DFT results

Sr2LaAlO5 (Ima2) (site: Sr2) was studied in PBEsol ΔSCF, scaled to measurement, where its estimated E<sub>abs</sub> (Ce³⁺, lowest 4f→5d) equals 2.63 eV.